Simulation summary

At the PET-OMAD-S (machine-learned potential) level, lanthanum stannate pyrochlore (-3% uniaxial strain along [001]) shows a V/N of 14 Å³/atom.

At the PET-OMat-S+D3(BJ) (machine-learned potential) level, B1 rubidium fluoride shows a V/N of 23 Å³/atom. Experiment gives RbF (Fm-3m) a volume of 22.43 Å³/atom (diffraction).